Computed values

With r²SCAN+rVV10, we obtain for La₂OCl₄ [P2₁/m] an E_f of -3.12 eV per atom.

With PBE0, we obtain for dolomite-type MgSn(BO₃)₂ an E_f of -2.39 eV per atom.

With r2SCAN, we obtain for LaPO₄ [I4₁/a] an E_f of -3.24 eV per atom. In experiments on LaPO4 (P21/c), the formation enthalpy is -1994 kJ/mol (powder, 298 K, oxide melt solution calorimetry).

Calculations on KB₂H₇ [C2] (spin-paired calculation) with PBE yield an E_f of -0.25 eV per atom.

Calculations on YScGe3 [C2221] with r2SCAN yield an E_f of -0.73 eV per atom.

With r2SCAN, we obtain for ZrNbBe₂B₂ [P6₃/mmc] an E_f of -0.68 eV per atom.

Calculations on AcCdInO₄ [Pmc2₁] with r2SCAN yield an E_f of -2.22 eV per atom.

With HSE06+D3, we obtain for KPbF₃ [R3c] an E_f of -2.58 eV per atom.

With r2SCAN, we obtain for arsenopyrite-type RhSb₂ an E_f of -0.51 eV per atom.

With r2SCAN, we obtain for LiBe₂(BO₃)F₂ [R32] an E_f of -2.91 eV per atom.

Calculations on NbNS₄ [P-1] with vdW-DF-cx yield an E_f of -0.57 eV per atom.

Calculations on CsTl₄Cl₅ [P4/m] with PBE yield an E_f of -1.19 eV per atom.

Calculations on tetragonal LiYO₂ with r2SCAN yield an E_f of -3.14 eV per atom.

Calculations on Ru2TaIn [Fm-3m] with r2SCAN yield an E_f of -0.43 eV per atom.

With PBE, we obtain for Al2O3 [Pbcn] an E_f of -2.88 eV per atom. As measured, Al2O3 (α, R-3c) has a formation enthalpy of -1675.7 kJ/mol.

With HSEsol, we obtain for AgAlSi₂P₄ [I-42m] an E_f of -0.26 eV per atom.

With r²SCAN+rVV10, we obtain for Li2MgHgSb2 [P-4m2] an E_f of -0.48 eV per atom.

With r²SCAN+rVV10, we obtain for Fr₂TlBr₅ [P4/mmm] an E_f of -1.33 eV per atom.

Calculations on B2 RbI with HSE06 yield an E_f of -1.60 eV per atom. In experiments on RbI (Fm-3m), the formation enthalpy is -330 kJ/mol (298 K, thermochemical table).

Calculations on Sr₃SnSe₄ [Cmc2₁] with r²SCAN+rVV10 yield an E_f of -1.91 eV per atom.

With r2SCAN, we obtain for MgPtSi [P-62m] an E_f of -0.72 eV per atom.

With r2SCAN, we obtain for LuPtSi2 [Immm] an E_f of -0.98 eV per atom.

Calculations on Sc₂MnAu₃ [C2/m] with r2SCAN yield an E_f of -0.70 eV per atom.

Calculations on BaCaTc₂O₆ [I4/mcm] with r2SCAN yield an E_f of -2.37 eV per atom.